Calculated properties

NaPoSeS (F222) by DFT-r2SCAN => computed band gap 0.00 eV
Pd$_{2}$SnTi$_{2}$ (R$\bar{3}$m), (10$\bar{1}$1) surface, 3.7 Å thick by DFT-PBEsol => computed band gap 0.00 eV
Ag$_{4}$Zn$_{3}$ (I4/mmm), (1 0 0) surface, 4.6 Å thick by HISS => computed band gap 0.00 eV
K$_{2}$Pd$_{3}$Te$_{4}$ (Fmmm), (0 0 1) surface, 13.5 Å thick by HSEsol => computed band gap 1.04 eV
BaAg2Al, (11-20) film, about 11 Å thick (on the ordered crystal's own axes), with Au for the outermost Ag by DFT-HSE06 => computed band gap 0.00 eV
Au$_{3}$Mn (P6$_{3}$/mmc), (0001) surface, 11.7 Å thick by DFT-HSE06 (remark: not the ground state) => computed band gap 0.00 eV
Ga4Al2P3Sb2As (R3) by DFT-HSE06 => computed band gap 1.12 eV
ordered ZnSn$_{0.5}$Ge$_{0.5}$P$_{2}$ (I$\bar{4}$) by HSE12s => computed band gap 2.00 eV
Ga$_{3}$GeY$_{5}$ (Cm) by DFT-HSE06 => computed band gap 0.00 eV
B$_{2}$CSe (I$\bar{4}$2d) by DFT-PBEsol => computed band gap 0.57 eV
ordered Cd$_{0.5}$Hg$_{0.5}$Te$_{0.5}$S$_{0.5}$ (Cc) by DFT-r2SCAN => computed band gap 0.36 eV
Ba4SnP (P4/mmm), (101) surface, 13.7 Å film by HISS+SOC => computed band gap 0.00 eV
ordered Cs$_{0.25}$Rb$_{0.75}$AuO (Imm2) by DFT-HSE06 => computed band gap 2.65 eV
ordered Cd$_{0.6}$Hg$_{0.2}$Zn$_{0.2}$S (R3m), (11$\bar{2}$0) surface, 6.1 Å thick by DFT-r2SCAN => computed band gap 1.95 eV
LaRuSn, (001)-oriented film, slab thickness of about 10 Å, indexed in the ordered cell, La atoms nearest the surface replaced with Y by HSEsol => computed band gap 0.00 eV
Cs2AuCdO (P21/m) by HSEsol => computed band gap 0.00 eV
IrRh2Zn (I-4m2) by DFT-PBEsol => computed band gap 0.00 eV
Br$_{2}$K$_{4}$O (I4/mmm), (1 0 0) surface, 10.2 Å thick by HSEsol+SOC => computed band gap 2.25 eV
ordered GaP$_{0.4}$Sb$_{0.6}$ (R3m), (11$\bar{2}$0) surface, 8.3 Å thick by DFT-HSE06 => computed band gap 1.38 eV; vs measured: GaP0.4Sb0.6 (alloy, zinc blende, F-43m): band gap = 1.04 eV (film, 300 K, spectroscopic ellipsometry)
ordered Zn$_{0.75}$Cd$_{0.25}$Se (Amm2) by B1WC => computed band gap 1.97 eV; vs measured: Zn0.75Cd0.25Se (alloy, F-43m): band gap = 2.46 eV (film, 15 K, photoluminescence)
B$_{6}$CLi (Amm2) by HSE12s => computed band gap 2.06 eV
Ir3Ni7 (C2/m), (100) surface, 12.6 Å film by v2-sregTM => computed band gap 0.00 eV
Ag2Al (C2/c), (100) surface, 10.6 Å film by DFT-HSE06 => computed band gap 0.00 eV
Mo$_{8}$TaW$_{2}$ (C2/m) by HISS => computed band gap 0.00 eV
MoIr8 (I4/mmm), (100) surface, 16.3 Å film by r2SCAN+SOC => computed band gap 0.00 eV
AgO$_{4}$VZn (I$\bar{4}$), (1 0 0) surface, 5.1 Å thick by HISS => computed band gap 4.67 eV
Ta3Mo2 (I4/mmm), (110) surface, 9.1 Å film by DFT-HSE06 => computed band gap 0.00 eV
alpha-PbO2-type GeO2 (Pbcn) by DD-r2SCANH => computed band gap 4.90 eV; vs measured: GeO2 (rutile, P42/mnm): band gap = 4.68 eV (10 K, optical absorption)
Sb$_{3}$ScTeY$_{3}$ (Amm2) by DFT-HSE06 => computed band gap 0.00 eV
ordered Hf$_{0.25}$Ti$_{0.75}$Si (Pmc2$_{1}$), (0 1 0) surface, 10.1 Å thick by DFT-HSE06 => computed band gap 0.00 eV
BiO$_{8}$SbY$_{2}$ (Cmmm), (0 1 0) surface, 3.6 Å thick by DFT-HSE06 => computed band gap 2.00 eV
In$_{2}$NSc$_{6}$ (Fm$\bar{3}$m), (1 1 1) surface, 15.4 Å thick by DFT-PBEsol => computed band gap 0.00 eV